[PBE+D3(BJ)] trigonal ordered In0.5Ga0.5S0.125Se0.875 (#156), +1.5% (0001) biaxial strain, out-of-plane dimension fixed (remark: doubtful: the gap is so narrow that the bands may be inverted): hole mass (harmonic mean over directions) = 0.154 m_e
[r²SCAN+D3(BJ)] rutile-type SiO2: hole mass (harmonic mean over directions) = 1.230 m_e
[PBE] tetragonal GeO2, ε_[001] = +2%, uniaxial: hole mass (harmonic mean over directions) = 1.249 m_e, energy relative to the unstrained cell = 4.300 meV/atom, uniaxial stress, positive in tension = 6.852 GPa
[PBE] cubic CsSrF3 (#221) (remark: doubtful): hole mass (harmonic mean over directions) = 1.591 m_e
[PBE] orthorhombic ordered Ge1.5Si1.5N4 (#44): hole mass (harmonic mean over directions) = 0.766 m_e
[revPBE+D3(BJ)] Mg2ZnO3 (P-3m1), +3% uniaxial strain along [0001], other dimensions held: hole mass (harmonic mean over directions) = 1.082 m_e, energy relative to the unstrained cell = 8.248 meV/atom, uniaxial stress, positive in tension = 9.418 GPa
[PBE] tetragonal ordered Hf0.25Zr0.25Ti0.5O2 (#119): hole mass (harmonic mean over directions) = 3.323 m_e
[rev-vdW-DF2] trigonal ordered WSe0.25Te1.75 (#156), ε_[1-100] = -3%, uniaxial (remark: doubtful): hole mass (harmonic mean over directions) = 0.640 m_e, energy relative to the unstrained cell = 10.04 meV/atom
[r²SCAN+rVV10] SnPb2SeTe2 (P3m1) (remark: doubtful): hole mass (harmonic mean over directions) = 0.093 m_e
[PBE] trigonal HfZrTiO6 (#156): hole mass (harmonic mean over directions) = 0.722 m_e
[PBE+D3(BJ)] monoclinic ordered MoS1.25Se0.75 (#6), +1.6% (001) biaxial strain, out-of-plane dimension fixed: hole mass (harmonic mean over directions) = 0.737 m_e, energy relative to the unstrained cell = 6.901 meV/atom, mean in-plane stress, positive in tension = 3.905 GPa
[rev-vdW-DF2] monoclinic SnPbSSe (#6): hole mass (harmonic mean over directions) = 0.361 m_e
[r²SCAN+D3(BJ)] monoclinic ordered Sb2S1.5Se1.5 (#6), ε_[010] = +0.5%, uniaxial: hole mass (harmonic mean over directions) = 0.866 m_e
[PBE] ordered Zr0.25Ti0.75S2, nanosheet (remark: doubtful: the gap is so narrow that the bands may be inverted): hole mass (harmonic mean over directions) = 0.163 m_e
[GFN1-xTB (tight binding)] trigonal ordered MoS1.5Se0.5 (#156), (0001) in-plane biaxial strain of +1.5% (remark: doubtful: it relaxed to a cell whose proportions differ from the given one's by over 8%): hole mass (harmonic mean over directions) = 1.209 m_e, energy relative to the unstrained cell = 4.486 meV/atom, mean in-plane stress, positive in tension = 2.545 GPa
[revPBE] rock-salt NaI: hole mass (harmonic mean over directions) = 0.934 m_e
[r2SCAN] hexagonal K6ZnS4 (#186) (remark: doubtful): hole mass (harmonic mean over directions) = 1.609 m_e
[PBE] sulvanite-type Cu3TaS4: hole mass (harmonic mean over directions) = 0.849 m_e
[PBE] wurtzite GaN, +3% (0001) biaxial strain, out-of-plane dimension fixed: hole mass (harmonic mean over directions) = 0.310 m_e, energy relative to the unstrained cell = 26.18 meV/atom, mean in-plane stress, positive in tension = 11.23 GPa; vs experiment: unstrained GaN (P63mc): hole mass 0.6 m_e (density-of-states)
[rSCAN] rhombohedral Tl3SbS3 (#160): hole mass (harmonic mean over directions) = 0.507 m_e; vs experiment: hole mass 0.196 m_e (light holes, 10 K, from exciton line shapes in wavelength-modulated reflection)
[LDA] tetragonal ordered Ba0.5Sr0.5TiO3 (#123), +3.6% (110) biaxial strain, out-of-plane dimension fixed (remark: doubtful): hole mass (harmonic mean over directions) = 1.186 m_e
[PBE] tetragonal BaAl2HfO6 (#123): hole mass (harmonic mean over directions) = 2.071 m_e
[revPBE] PbTiO3 (Pm-3m): hole mass (harmonic mean over directions) = 0.417 m_e
[rSCAN] B1 LiCl: hole mass (harmonic mean over directions) = 1.172 m_e
[PBE] rhombohedral SbFeO3 (#160), ε_[0001] = -1.5%, uniaxial: hole mass (harmonic mean over directions) = 1.693 m_e, largest spin moment on one atom = 3.726 μB, energy relative to the unstrained cell = 1.083 meV/atom, uniaxial stress, positive in tension = -1.528 GPa
[LDA] Al2AsSb (P3m1): hole mass (harmonic mean over directions) = 0.234 m_e, shear modulus (Hill average) = 35.47 GPa, Young's modulus (Hill average) = 89.66 GPa, elastic constant C11 = 114.9 GPa, elastic constant C12 = 41.55 GPa
[r2SCAN] CdSnO2 (P21/m), at 8 GPa (remark: doubtful: the gap is so narrow that the bands may be inverted): hole mass (harmonic mean over directions) = 0.608 m_e
[PBE+U] Zn2SSe (P3m1): hole mass (harmonic mean over directions) = 0.361 m_e
[PBE+D3] tetragonal ordered Ba0.5Ca0.5FCl (#99): hole mass (harmonic mean over directions) = 1.457 m_e
[r2SCAN] monoclinic GeTi3O8 (#12): hole mass (harmonic mean over directions) = 1.959 m_e, shear modulus (Hill average) = 125.3 GPa, Young's modulus (Hill average) = 320.0 GPa, Poisson's ratio (Hill average) = 0.277, longitudinal speed of sound in a polycrystal = 9.296 km/s
[r2SCAN] Nb2O5 (P2/m) (remark: doubtful): hole mass (harmonic mean over directions) = 1.933 m_e
[PBEsol] Zn2Ga3AlO8 (R-3m): hole mass (harmonic mean over directions) = 1.891 m_e